Simulation summary

When IrMnSn (F-43m) is measured, a = 6.182 Å (diffraction). We ran revPBE on half-Heusler IrMnSn and found that its lattice constant a is 6.185 Å.
We ran vdW-DF-cx on AgLaSb2 (space group P4/nmm) and found that its formation energy is -0.77 eV/atom.
When MnPSe3 (space group R-3) is calculated with r2SCAN+D3 (remark: D3 may have made this false), the formation energy is -0.53 eV/atom.
When pyrochlore lanthanum hafnate is calculated with HSE06 hybrid DFT, the volume is 14.2 Å³/atom.